At the r2SCAN+rVV10 level, GeSbScTe$_4$ (space group R3m) shows a formation energy of -0.55 eV atom⁻¹.
At the r²SCAN level, GaAl3N4 (space group P3m1) shows a calculated VBM–CBM gap of 3.91 eV. As measured, GaAl3N4 (alloy, P63mc) has a band gap of 5.2 eV (film, doped, 295 K, photoluminescence).
At the WC level, Ba5Au2O8 (space group I4/mmm) shows a formation energy of -2.11 eV atom⁻¹.
At the r²SCAN level, CoIrSi$_2$ (space group P2$_1$) shows a unit-cell parameter a of 4.560 angstrom, a cell parameter along the b axis of 4.599 angstrom, a c of 4.592 angstrom, a theoretical density of 10.60 g/cm³, a mean nearest-neighbor separation of 2.351 angstrom and a β (conventional cell) of 90.03 deg.
At the r²SCAN level, N$_4$Ti$_3$Zr (space group I4/mmm) shows an electronic DOS in a window of about ±0.2 eV centered on the Fermi energy of 0.415 states/eV per atom.
According to N12-SX, Hg$_2$SSe (space group I4$_1$/amd) (pressure: 2 GPa) has a calculated VBM–CBM gap of 0.00 eV.
At the LDA level, ZrSbSe (space group Immm) shows a mean atomic volume of 22.3 Å³/atom.
According to WC, AlCdTi$_6$Zn$_4$ (space group C2/m) (remark: doubtful: it includes the strain energy of another functional's geometry) has a mixing energy relative to Ti$_3$Zn$_2$Cd and Ti$_3$Zn$_2$Al in the Cmmm structure of 0.099 meV atom⁻¹.
According to GAM, CGe$_2$Pb$_2$Zr (space group I$\bar{4}$m2) has an electronic DOS in a window of about ±0.2 eV centered on the Fermi energy of 0.345 states/eV per atom.
At the HSE06 level, CuRh$_2$Zn$_3$ (space group Cmmm) (at the lattice parameters of Rh$_2$AgZn$_3$) (remark: without LO-TO splitting) shows a maximum zone-center phonon frequency (no LO-TO splitting) of 229 cm^-1.
According to r2SCAN+SOC, Al$_2$IrRu$_3$Ti$_2$ (space group I$\bar{4}$m2) has a formation energy of -0.95 eV atom⁻¹.
At the rVV10 level, Cl$_2$O$_4$Sr (space group Ccce) shows a mean atomic volume of 16.0 Å³/atom. Measurements on it find a volume of 16.28 Å³/atom (293 K, diffraction).
At the SevenNet-0 (machine-learned potential) level, La$_3$P$_2$Se (space group C2/m) shows a mean atomic volume of 28.0 Å³/atom.
At the HSEsol level, AlCuInLiTe$_4$ (space group I$\bar{4}$) shows a calculated VBM–CBM gap of 2.03 eV.
According to PBEsol, Cd$_4$HgS$_4$Te (space group Imm2) (-1% biaxial strain parallel to (001)) has an E$_{strain}$ of 0.776 meV atom⁻¹ and a mean biaxial stress (tension positive) of -0.471 GPa.
According to HSE06, GaPtZr (space group P6$_3$/mmc) (uniaxial [11$\bar{2}$0] strain of +1.5%) (remark: without LO-TO splitting) has a maximum zone-center phonon frequency (no LO-TO splitting) of 256 cm^-1.
At the r2SCAN-L level, Au$_4$W (space group R$\bar{3}$m) shows an electronic DOS in a window of about ±0.2 eV centered on the Fermi energy of 0.525 states/eV per atom.
According to r²SCAN, Ir$_3$Mn (space group P4/mmm) (remark: not the ground state) has a mean atomic volume of 13.9 Å³/atom.
According to TPSS, scandium monosilicide (ScSi) (space group Pnma) has a mean atomic volume of 17.9 Å³/atom.
At the MGGAC level, GaIO$_6$Ra (space group P312) shows a m$_e$* of 0.53 m_e.
According to PBEsol, Mn$_3$Nb$_2$V (space group P4/mmm) has a mean atomic volume of 13.1 Å³/atom.
At the SCAN level, In$_5$IrLa (space group P4/mmm) shows an electronic DOS in a window of about ±0.2 eV centered on the Fermi energy of 0.305 states/eV per atom.
According to PBEsol, zinc fluorozirconate (ZnZrF$_6$) (space group R$\bar{3}$) (uniaxial [0001] strain of +0.8%) has a calculated direct band gap of 6.309 eV.
According to r2SCAN+SOC, CdF$_6$KSc (space group P312) has a mean atomic volume of 17.3 Å³/atom.